In experiments on K2S3 (Cmc21), the volume is 27.08 Å³/atom (diffraction). At the r2SCAN meta-GGA level, K2S3 (potassium trisulfide) in No. 36 shows a volume of 27 Å³ per atom.

At the r2SCAN meta-GGA level, Na2LiBr3 in P-3m1 shows a volume of 24 Å³ per atom.

As measured, KIO3 (P1) has a volume of 17.78 Å³/atom (diffraction). According to r2SCAN meta-GGA, KIO3 (potassium iodate) in No. 8 has a volume of 18 Å³ per atom.

Measurements on RbAuTe (P63/mmc) find a volume of 32.81 Å³/atom (diffraction). According to r²SCAN+rVV10, RbAuTe in No. 194 has a volume of 33 Å³ per atom.

At the DFT (PBEsol) level, TbHgTl5Pb in No. 71 shows a volume of 27 Å³ per atom.

At the r2SCAN meta-GGA level, HfZrO4 in P21212 shows a volume of 12 Å³ per atom.

As measured, BiVO4 (I41/amd) has a volume of 14.63 Å³/atom (diffraction). According to r2SCAN meta-GGA, tetragonal zircon bismuth orthovanadate in No. 141 has a volume of 14 Å³ per atom.

At the optB86b-vdW level, NbHSeS in No. 186 shows a volume of 16 Å³ per atom.

According to r²SCAN+rVV10, PdNb2Te6 in C2/m has a volume of 27 Å³ per atom.

According to r2SCAN meta-GGA, FeCo2P6 in No. 58 has a volume of 13 Å³ per atom.

Experiment gives WO3 (P4/nmm) a volume of 13.83 Å³/atom (diffraction). According to r²SCAN+D4, alpha-tungstic oxide in No. 129 has a volume of 14 Å³ per atom.

In the lab, Cr2B3 (Cmcm) shows a volume of 8.10 Å³/atom (diffraction). According to DFT (PBEsol), Cr2B3 in No. 63 has a volume of 8 Å³ per atom.

According to HSE06 hybrid DFT, SrCdSn2O6 in No. 146 has a volume of 13 Å³ per atom.

According to DFT (PBEsol), Ti2O3S in No. 5 has a volume of 14 Å³ per atom.

As measured, BiPO4 (P21/m) has a volume of 13.44 Å³/atom (diffraction). At the r2SCAN meta-GGA level, high-temperature monoclinic bismuth(III) phosphate shows a volume of 14 Å³ per atom.

According to r²SCAN+rVV10, KMn2SbSe in No. 107 has a volume of 26 Å³ per atom.